Calculated properties

DFT-r2SCAN gives a neutral Sc-on-Y antisite defect (site 1 of 4) in monoclinic Y6ScAlN8 [P2/m] (32-atom simulation cell) an avg. 1NN radial relaxation around the defect (+ outward, − inward) of -0.081 angstrom and a maximum host-atom displacement of 0.319 angstrom. DFT-r2SCAN gives substitutional Sb on the Zr site (site 2 of 2) in monoclinic Mg2Zr3O8 [C2/m] (1 of 6 replaced) (remark: doubtful) a total spin magnetic moment of the cell of 0.500 μ_B and a largest local spin magnetic moment μ_spin of 0.096 μ_B. r2SCAN+D3(BJ) predicts that rhombohedral Sb2Se2Te [R-3m] has a unit cell dimension a of 4.112 angstrom and a lattice constant c of 29.65 angstrom. Experiment gives it a = 4.12, c = 29.5 Å (hexagonal, single crystal, approximate, end of single-phase solid solution range). optB88-vdW gives a neutral Ti-on-Si antisite defect (site 1 of 2) in triclinic Ti2Nb8Ge3Si3 [P1] (32-atom cell, chemical potentials of the pure elements) (remark: doubtful: it includes the strain energy of another functional's geometry) an E_f of 2.28 eV. vdW-DF predicts that a (110)-oriented surface of cubic CsBaIrH6 [F-43m] (film 11.7 angstroms in thickness) has a surface energy σ of 0.32 J/m². DFT-PBEsol predicts that orthorhombic iridium diboride [Pmmn] has an average volume per atom of 9.4 Å3/atom. DFT (LDA) gives a (010)-oriented surface of orthorhombic Mg8Ag2In [Imm2] (film 14.2 angstroms in thickness) a work function of 3.26 eV. MACE-MPA-0 (machine-learned potential) predicts that a (010)-oriented surface of monoclinic Ti4CuSi4 [C2/m] (film 3.6 angstroms in thickness) has a surface energy σ of 2.06 J/m². DFT-HSE06 predicts that a neutral vacant Se site in orthorhombic Zn7S5Se2 [Imm2] (28-atom simulation cell) has an avg. 1NN radial relaxation around the defect (+ outward, − inward) of -0.260 angstrom and a maximum host-atom displacement of 0.678 angstrom. DFT-r2SCAN predicts that substitutional Pb on the Bi site in rhombohedral BiNiF6 [R-3] (1 of 4 replaced) (remark: doubtful) has a unit cell dimension a of 5.206 angstrom, a lattice constant c of 14.35 angstrom and a per-atom volume change ΔV/V0 of -3.112 %. DFT-r2SCAN gives a neutral vacant W site in rhombohedral Mg2CoWO6 [R3] (40-atom cell, chemical potentials of the pure elements) an E_f of 9.30 eV. DFT-HSE06 predicts that monoclinic Mg2BN2Br [C2/c] has a unit cell dimension a of 9.135 angstrom, a length of lattice vector b of 6.600 angstrom, a lattice constant c of 6.512 angstrom, a density of 2.996 g/cm^3, an average nearest-neighbor distance ⟨dNN⟩ of 1.809 angstrom and an interaxial angle β in the conventional cell of 109.1 °. In the lab, Mg2BN2Br (C2/c) shows a = 9.151, b = 6.621, c = 6.476 Å (powder diffraction, on the paper's own axes). In the lab, Mg2BN2Br (monoclinic) shows a density of 3.004 g/cm³ (powder, X-ray density). DFT-PBEsol predicts that substitutional vanadium on the Ti site in rhombohedral Cr2TiTa2C5 [R3m] (1 of 4 replaced) (remark: not the ground state; doubtful: the cells may differ in a second way, such as a distortion that only some of them made, so their differences needn't come from the stated change) has a DOS near EF (about ±0.4 eV) of 0.501 states/eV per atom, a DOS spin polarization near EF of 29.81 % and a largest local spin magnetic moment μ_spin of 1.346 μ_B. DFT-PBEsol gives tetragonal HfZr2SnO8 [P-42m] a low-frequency dielectric constant of 35.1. DFT-PBEsol gives tetragonal CsFe2Sb2 [I4/mmm] (remark: doubtful: the cells may differ in a second way, such as a distortion that only some of them made, so their differences needn't come from the stated change) an average volume per atom of 24.0 Å3/atom. Experimentally, it has a volume of 24.62 Å³/atom (diffraction). DFT-PBEsol predicts that rhombohedral Hf2CS [R3m] has an elastic stiffness constant C33 of 360.7 GPa, an elastic stiffness constant C44 of 158.5 GPa and a Poisson's ratio (Voigt–Reuss–Hill average) of 0.208. DFT-r2SCAN gives CuRu2PtZn [C2/c] a mean bond length at the Cu site for 12-fold coordination of 2.675 angstrom and a mean bond length at the Ru site for 12-fold coordination of 2.681 angstrom. DFT (LDA) predicts that SrMgAu2Ge2 [C2/m] (remark: doubtful) has a DOS near EF (about ±0.4 eV) of 0.377 states/eV per atom. DFT-HSE06 gives a (101) film of TaCu5 (about 10 Å thick ({301} on the underlying tetragonal axes), with Ag for the outermost Cu) a DOS near EF (about ±0.2 eV) of 0.400 states/eV per atom. r2SCAN+rVV10 gives a (100)-oriented surface of tetragonal YCuSb2 [P4/nmm] (film 10.6 angstroms in thickness) a work function of 4.42 eV. DFT-r2SCAN gives orthorhombic CrMo2Co5 [Cmmm] (remark: doubtful) a longitudinal acoustic velocity (polycrystalline average) of 5.775 km/s, a transverse sound velocity vt of the polycrystalline aggregate of 3.412 km/s and a θD from elastic constants of 492.4 K. DFT-HSE06 gives substitutional Hg on the Ga site in rhombohedral Ca4Ag2InGa [R-3m] (1 of 4 replaced) a DOS near EF (about ±0.4 eV) of 0.516 states/eV per atom. rev-vdW-DF2 predicts that a free-standing 2D crystal of trigonal zinc perrhenate [P-3m1] (1-layer) has an ionization energy of 8.97 eV. GAM gives a free-standing 2D crystal of WMo2S6 an electron affinity (EA) of 4.14 eV. DFT-HSE06 gives a neutral Ir vacancy in IrPTe [P213] (24-atom cell) a calculated largest Eg near the Fermi energy of 0.649 eV and a calculated electronic gap between occupied and empty levels of 0.000 eV. SevenNet-0 (machine-learned potential) predicts that substitutional Pd on the Fe site (4-fold site) in orthorhombic Fe5B2Si [Fmmm] (1 of 20 replaced) has a ΔE_sub of 1.45 eV. DFT-r2SCAN gives MgZrO3 [R3c] an average volume per atom of 11.5 Å3/atom. SG4 predicts that the (100) surface of Ta5Pt [C2/m] (4.8 Å film) (remark: doubtful: it includes the strain energy of another functional's geometry) has a surface energy σ of 3.53 J/m². rev-vdW-DF2 predicts that a free-standing 2D crystal of rhombohedral YInSe3 [R3m] (1-layer) has a calculated energy band gap of 0.37 eV. DFT-HSE06 gives a (100)-oriented surface of tetragonal PdNiP [P4/nmm] (film 3.6 angstroms in thickness) a DOS near EF (about ±0.2 eV) of 0.439 states/eV per atom. DFT-HSE06 gives tetragonal IrRh2Zn [I-4m2] a DOS near EF (about ±0.2 eV) of 0.503 states/eV per atom and a mean Fermi speed of 4.624 10⁵ m/s. rev-vdW-DF2 predicts that In substituting for Ti in HfTiS2Se2 [P2/m] (1 in 4) has a ΔE_sub of 3.18 eV.